r2SCANh run on Zn3P2S8 [P-4n2] finished: calculated minimum direct band gap = 3.42 eV [observed: band gap 3.12 eV (optical)]
r2SCAN run on η-Sn4Au [Ccce] finished: cohesive energy per atom = 3.23 eV per atom
r2SCAN run on TiBr2 [P-3m1] (remark: in its own antiferromagnetic order) finished: magnetization M = 0.00 μB/atom
HSE06 with spin-orbit coupling run on orthorhombic perovskite ZrBaS3, geometry optimized at the r²SCAN+rVV10 level finished: calculated band gap = 1.75 eV [observed: band gap 1.7 eV (distorted perovskite, powder, photoluminescence and diffuse reflectance)]